Computed values

At the r2SCAN level, LaCuO₃ (Pm3̄m) (under 16 GPa) shows a volume of 11 Å3/atom. Measurements on LaCuO3 (P4/mmm) at ambient pressure find a volume of 11.59 Å³/atom (diffraction). According to PBEsol, In₄AsP₃S₈Se₈ (C2) has a volume of 26 Å3/atom. At the r2SCAN+D3(BJ) level, C6H9N3Se2 (P21) shows a volume of 12 Å3/atom. At the Stillinger-Weber (force field) level, Hg6S5Se (C222) shows a volume of 26 Å3/atom. According to Stillinger-Weber (force field), hexagonal diamond elemental silicon (P6₃/mmc) (biaxially strained by -1.2% in the (112̄0) plane) has a volume of 20 Å3/atom. Experiment gives unstrained Si (Fd-3m) a volume of 20.02 Å³/atom (298 K, diffraction). According to PET-OMat-S (machine-learned potential), MgTa2O6 (P42/mnm) (-3% uniaxial strain along [110]) has a volume of 11 Å3/atom. Experiment gives unstrained MgTa2O6 (P42/mnm) a volume of 11.38 Å³/atom (diffraction). According to HSE06, Cs₂ZnSnTeSe₃ (Cm) has a volume of 35 Å3/atom. According to EAM (force field), σ-Ta₂Al (biaxially strained by +2.4% in the (110) plane) has a volume of 19 Å3/atom. According to r2SCAN+D3(BJ), bismuth triselenide (Bi₂Se₃) (C2/m) (under 1 GPa) has a volume of 28 Å3/atom. Measurements on Bi2Se3 (R-3m) at ambient pressure find a volume of 28.38 Å³/atom (diffraction). According to PET-OMAD-S (machine-learned potential), CaCdNb4O12 (C2/m) (-1% uniaxial strain along [010]) has a volume of 13 Å3/atom. At the PBEsol level, Mn4Rh4CuIr3Si4 (P-43m) shows a volume of 13 Å3/atom. According to PET-OMAD-S+D3(BJ) (machine-learned potential), C₂₄H₂₈N₂O₄ (C2/c) (under 3 GPa) has a volume of 7 Å3/atom. Measurements on C24H28N2O4 (C2/c) at ambient pressure find a volume of 9.47 Å³/atom (173 K, diffraction).